Calculated properties

- OsTcO6 (P4/mmm): PBEsol energy of formation -1.28 eV/atom
- BaSrTi2O6 (Pm), at 4 GPa: PET-OMAD-S (machine-learned potential) volume 11.9 Å³/atom
- K6InAuS4 (R-3): PET-OMat-S (machine-learned potential) shear modulus (Hill average) 6.23 GPa, Young's modulus (Hill average) 16.45 GPa, elastic constant C11 21.81 GPa, elastic constant C12 10.83 GPa, elastic constant C13 9.50 GPa, elastic constant C33 35.80 GPa
- NaCsCl2 (R-3m), biaxially strained by +1.5% in the (0001) plane: PET-OMAD-S (machine-learned potential) energy relative to the unstrained cell 0.980 meV/atom, mean in-plane stress, positive in tension 0.345 GPa
- Rb2WF4Cl2 (P4/mmm): PET-MAD-S 1.6 (machine-learned potential) (remark: doubtful: it relaxed to a cell whose proportions differ from the given one's by over 8%) volume 21.0 Å³/atom
- AlPO4 (P63mc): HSE03 computed band gap 6.76 eV; vs expt.: AlPO4 (phase not stated): optical gap = 8.1 eV
- Nb3Ta3Si4 (Amm2), biaxially strained by -0.8% in the (001) plane: PBE density of states within about 0.2 eV of the Fermi level 0.627 states/eV per atom, energy relative to the unstrained cell 2.499 meV/atom, mean in-plane stress, positive in tension -3.035 GPa
- PbGa2ZnO6 (P-6m2): r²SCAN volume 11.9 Å³/atom
- In2CuO4 (Fd-3m): PBE volume 13.2 Å³/atom; vs expt.: In2CuO4 (I4/mmm): volume = 13.51 Å³/atom (diffraction)
- Sn2Au (Fm-3m): PET-OMAD-S (machine-learned potential) bulk modulus 65 GPa
- Al3AgNi (P3m1), biaxially strained by +2.4% in the (0001) plane: PBE strain normal to the (0001) plane -0.957 %
- HfWO5 (I4mm): PBE volume 19.7 Å³/atom
- Al2InScN4 (P2/m), biaxially strained by -2% in the (001) plane: PET-OMat-S (machine-learned potential) volume 10.0 Å³/atom
- Pd2IrTiSi4 (Pm): SevenNet-l3i5 (machine-learned potential) volume 14.8 Å³/atom
- HgSiN2 (P3m1): PBEsol (remark: doubtful: it includes the strain energy of another functional's geometry) energy of formation -0.10 eV/atom
- GaInO3 II: MACE-MPA-0 (machine-learned potential) elastic constant C44 88.55 GPa, Poisson's ratio (Hill average) 0.309, longitudinal speed of sound in a polycrystal 6.289 km/s, transverse speed of sound in a polycrystal 3.308 km/s, elastic Debye temperature 480.9 K